DFT results

C8MoSi3Ta4 [P3m1], nitrogen substitutional on carbon (site 4 of 8), site fraction 1/24
functional: r²SCAN
ΔE_sub: -1.2 eV

TiSe2, As substituting for Se in a sheet, 1 in 24
functional: PBEsol
electron work function: 5.4 eV

PdAu4InSn2 [Pm], Sb substituting for Sn (next to 6 Au, 2 In and 2 Pd), 1 in 8
functional: PBEsol
remark: doubtful: the cells may differ in a second way, such as a distortion that only some of them made, so their differences needn't come from the stated change
mean distance between the dopant and its 10 nearest neighbours: 3.006 angstrom

ClKMoO5P [P4/nmm]
functional: r²SCAN
a-axis lattice constant: 6.457 angstrom
c-axis length: 7.340 angstrom
experiment: a = 6.436, c = 7.271 Å (tetragonal, 293 K, single crystal XRD)

MoSe3TeW [Pmm2]
functional: evGW0@r²SCAN
computed largest gap near EF: 1.165 eV
computed E_gap (HOMO-LUMO): 1.165 eV

TaPt2 [I4/mmm], (110) surface, 7.2 Å film
functional: r²SCAN
DOS near EF (about ±0.2 eV): 0.534 states/eV per atom

CdS (010) surface [Pmmn], 19.1 Å slab
functional: PBEsol
computed bandgap: 1.4 eV
experiment: bulk CdS (phase not stated): band gap 2.42 eV (direct, bulk)

MgScZr2 [Pmm2]
functional: LDA
DOS near EF (about ±0.4 eV): 1.148 states/eV per atom